Computed values

r²SCAN run on Sc₅Ti₃N₈ (space group R3̄m) finished: average volume per atom = 10.5 Å^3/atom
r²SCAN run on Sr₃Cu₄Sb₄ (space group C2/m) finished: average volume per atom = 24.6 Å^3/atom
r²SCAN+rVV10 run on BaSI (space group Immm) finished: average volume per atom = 38.6 Å^3/atom
HSEsol run on Mg3Ge9B36C (space group R3m) finished: average volume per atom = 10.0 Å^3/atom
r²SCAN+rVV10 run on N₂O (space group Pnma) finished: average volume per atom = 14.5 Å^3/atom
HSE run on Ag₂CdSiTeS₃ (space group Cm) finished: average volume per atom = 24.5 Å^3/atom
r²SCAN run on Sc₈As₄Se₃ (space group C2/m) finished: average volume per atom = 21.3 Å^3/atom
r²SCAN+rVV10 run on AgCd₂AlSe₄ (space group I4̄2m) finished: average volume per atom = 26.3 Å^3/atom
r²SCAN run on Y₂Tl₃ (space group P4/m) finished: average volume per atom = 27.1 Å^3/atom
r²SCAN+rVV10 run on InGaTe (space group P3m1) finished: average volume per atom = 26.8 Å^3/atom
r²SCAN+rVV10 run on Li₂Ba₂ThS₅ (space group C2/m) finished: average volume per atom = 24.7 Å^3/atom
r²SCANh run on Bi₂CuFeO₆ (space group P2₁/c) finished: average volume per atom = 11.6 Å^3/atom
r²SCAN run on MgFe₆Ge₆ (space group P6/mmm) finished: average volume per atom = 13.8 Å^3/atom [lab value: volume = 13.76 Å³/atom (diffraction)]
r²SCAN+rVV10 run on Mg2CdTe3 (space group Imm2) finished: average volume per atom = 33.8 Å^3/atom
r²SCAN+rVV10 run on Sr3In2P4 (space group Pnnm) finished: average volume per atom = 26.6 Å^3/atom
r²SCAN run on CoPbGe (space group F4̄3m) finished: average volume per atom = 18.7 Å^3/atom
r²SCAN run on Mg₃Nb₂O₈ (space group Cmce) finished: average volume per atom = 12.0 Å^3/atom
r²SCAN run on Ca2CdZn2S5 (space group I-4m2) finished: average volume per atom = 24.8 Å^3/atom
HSE run on Na₂Sb₄O₁₁ (space group R3̄c) finished: average volume per atom = 11.7 Å^3/atom
r²SCAN+rVV10 run on gamma-InSe finished: average volume per atom = 29.5 Å^3/atom
r²SCAN run on PuRh2Si2 (space group I4/mmm) finished: average volume per atom = 16.6 Å^3/atom
r²SCAN+U run on Ba2CaCoCr2F14 (space group C2/c) finished: average volume per atom = 13.5 Å^3/atom
r²SCAN run on Ni₃RuSi₂ (space group P2₁/m) finished: average volume per atom = 11.4 Å^3/atom
r²SCAN run on Ti₂TaSb₂ (space group P4/mbm) finished: average volume per atom = 19.3 Å^3/atom